formula, space group, case, expt., functional, remark, result
monoclinic Ta2N3, P21/m, -, -, OFR2, the magnetic order is undecided, net spin moment 0.03 μB per atom
monoclinic Pb3(AsO4)2, P21/c, -, -, HSE06, -, calculated bandgap 4.72 eV
(1-11)-oriented triclinic Sb(N3)3 surface, P-1, -, -, r2SCAN+rVV10, -, surface energy per unit area 0.24 J m-2
alpha′-Ga2S3, Cc, -, "band gap = 3.05 eV (monoclinic, single crystal, 300 K, thermoreflectance), band gap = 3.2 eV", HSE06, -, calculated direct gap Eg^dir 2.98 eV; calculated Eg^SOC 2.98 eV
hexagonal PtGa, P63/mmc, -, -, PBEsol, -, G-modulus 41 GPa; E 114 GPa
Y3C, P-3m1, (01-12) surface, -, r2SCAN+D4, -, WF 2.98 eV
trigonal TiV3C2As2, P3m1, -, -, r2SCAN, -, cell volume per atom 12.1 Å³ per atom
monoclinic Ba3Cd2As4, C2/m, -, -, r2SCAN, -, D_calc 5.76 g cm⁻³; formation energy ΔEcp relative to the most competing phases -4 meV/atom; cohesion energy 3.24 eV/atom; Fermi-level density of states 0.08 per eV per atom
monoclinic InAsTe3, P21/m, -, -, optB86b-vdW, -, cell volume per atom 29.8 Å³ per atom
Hf3Al2, P4/mbm, -, -, r2SCAN, -, formation energy from the elements -0.37 eV/atom
monoclinic Ge3Se4, C2/m, -, -, r2SCAN+rVV10, -, D_calc 5.59 g cm⁻³; formation energy ΔEcp relative to the most competing phases 107 meV/atom; cohesion energy 3.44 eV/atom; Fermi-level density of states 0.32 per eV per atom
TiGe, Pnma, (210) surface, -, r2SCAN, "on (210), nearest to Ge and Ti", r2SCAN activation energy for dissociation of adsorbed H2O 0.77 eV; DFT-r2SCAN energy of side-by-side H2O dissociation products -0.42 eV; transition-state energy ETS for dissociative adsorption of H2O (r²SCAN) -0.053 eV
Ruddlesden-Popper Sr3Fe2O6, -, -, -, r2SCAN, -, energy cost of the most favourable interchange of two atoms of different species 4.25 eV
SrGa2As2, P2/m, -, -, HSE06, -, calculated bandgap 0.87 eV
orthorhombic Pd2Ga, Pnma, -, -, HSE06, -, calculated bandgap 0.00 eV
(11-1)-oriented arsenopyrite-type FeSbS surface, -, spin polarisation off, -, r2SCAN, -, surface energy per unit area 1.15 J m-2